{"formula": "NaGeAs", "sg": "R3m", "xc": "r2SCAN", "calculated smallest valence-to-conduction band gap at the same k-point [eV]": 0.974}
{"formula": "orthorhombic lanthanum tantalate", "case": "+3% (100) biaxial strain", "xc": "DD-RSH-CAM", "calculated smallest valence-to-conduction band gap at the same k-point [eV]": 6.631}
{"formula": "Zr3Pd4Sb4", "sg": "I-42m", "xc": "MS1", "calculated smallest valence-to-conduction band gap at the same k-point [eV]": 1.151}
{"formula": "Ag2HgSiSTe3", "sg": "Cm", "xc": "r2SCAN", "calculated smallest valence-to-conduction band gap at the same k-point [eV]": 0.654}
{"formula": "Y2CBr2", "sg": "R-3m", "case": "+2.4% shear strain between [11-20] and [0001]", "xc": "LDA", "calculated smallest valence-to-conduction band gap at the same k-point [eV]": 0.818}
{"formula": "NaYSeTe", "sg": "I212121", "case": "+1.6% biaxial strain in the (001) plane", "xc": "HSEsol", "calculated smallest valence-to-conduction band gap at the same k-point [eV]": 3.014}
{"formula": "β-arsenic telluride", "sg": "R-3m", "case": "under uniaxial strain of -3% in the [0001] direction", "xc": "HISS", "calculated smallest valence-to-conduction band gap at the same k-point [eV]": 0.443, "observed": "unstrained As2Te3 (C2/m): band gap = 1.0 eV (298 K)"}
{"formula": "α-tin monosulfide", "xc": "B3PW91", "calculated smallest valence-to-conduction band gap at the same k-point [eV]": 2.269, "observed": "smallest direct gap = 1.3 eV (orthorhombic, approximate)"}
{"formula": "CdZn3O4", "sg": "R3m", "case": "using the MgZn3O4 cell parameters", "xc": "HSEsol", "calculated smallest valence-to-conduction band gap at the same k-point [eV]": 1.570, "observed": "CdZn3O4 (alloy, P63mc): band gap = 2.46 eV (film, near-band-edge luminescence)"}
{"formula": "SnSeS4", "sg": "P2/m", "xc": "HSE06", "calculated smallest valence-to-conduction band gap at the same k-point [eV]": 2.078}
{"formula": "K2PtS2", "sg": "Cmc21", "case": "at a pressure of 3 GPa", "xc": "SCAN", "calculated smallest valence-to-conduction band gap at the same k-point [eV]": 2.127}
{"formula": "Mg3ZnO4", "sg": "R-3m", "case": "-1.5% uniaxial strain along [0001]", "xc": "HSE06", "calculated smallest valence-to-conduction band gap at the same k-point [eV]": 5.342}
{"formula": "In3GaTe2Se2", "sg": "R3m", "case": "under +0.75% shear between [1-100] and [11-20]", "xc": "r²SCAN+rVV10", "calculated smallest valence-to-conduction band gap at the same k-point [eV]": 0.305}
{"formula": "Rb2PdH2", "sg": "I4/mmm", "case": "using the Cs2PdH2 cell parameters", "xc": "r2SCAN", "calculated smallest valence-to-conduction band gap at the same k-point [eV]": 1.486}
{"formula": "Zn6S5Te", "sg": "Cm", "xc": "vdW-DF", "calculated smallest valence-to-conduction band gap at the same k-point [eV]": 1.157}
{"formula": "Li2TlGaTe4", "sg": "I-4", "case": "-2% uniaxial strain along [001]", "xc": "HSE06", "calculated smallest valence-to-conduction band gap at the same k-point [eV]": 1.747}